Simulation summary

Nb5Te4 in I4/m; r2SCAN; atomic volume 22.2 Å³ per atom; vs experiment: volume = 21.63 Å³/atom (diffraction)
fluorite-type lutetium dihydride in Fm3̄m; r2SCAN+rVV10; formation enthalpy -0.79 eV per atom; vs experiment: formation enthalpy = -208 kJ/mol
VCdO₃Cl in Pnma; r2SCAN; magnetic moment per atom 0.00 μB/atom
RBBF in R32; r2SCAN+rVV10; atomic volume 12.1 Å³ per atom; vs experiment: volume = 12.53 Å³/atom (293 K, diffraction)
CuTiSi in Pnma; r2SCAN+rVV10; width of the energy window where the principal components of Re ε differ in sign 0.00 eV; chroma C* 3; color coordinate L* 75; a* (+ red, − green) 0.00; b* (yellowness/blueness) 3; minimum principal-axis plasma energy ħω_p,min 2.35 eV
Cs₂PoSe₂ in Immm; r2SCAN; magnetic moment per atom 0.00 μB/atom
Sn₂In₂K in I4/mmm; r2SCAN; K0 34 GPa
LuTlSi₂O₇ in C2; r2SCAN; atomic volume 12.7 Å³ per atom
TbKGeS₄ in P2₁; r2SCAN; stabilisation energy of the polar phase relative to the non-polar reference 11.8 meV/atom
YLi₂IO₆ in R3̄; r2SCAN; computed Eg 3.71 eV
Os₃SmB₂ in P6/mmm; r2SCAN; density 15.21 g/cc; ΔE vs. competing phases 100 meV/atom; total density of states (TDOS) at EF 0.45 per eV per atom
Ni₇P₄ in P4̄3m; PBEsol; magnetic moment per atom 0.00 μB/atom
BeB₂Se₄ in P4₂/m; HSE06; computed lowest direct bandgap 3.11 eV
Ra₂AsBr in R3̄m; r2SCAN+rVV10; atomic volume 41.6 Å³ per atom
SnNi₂Sc₂ in P4/mbm; r2SCAN, from the optical spectrum; Drude plasma frequency 4.29 eV
TcYSi in P4/nmm; r2SCAN; atomic volume 19.2 Å³ per atom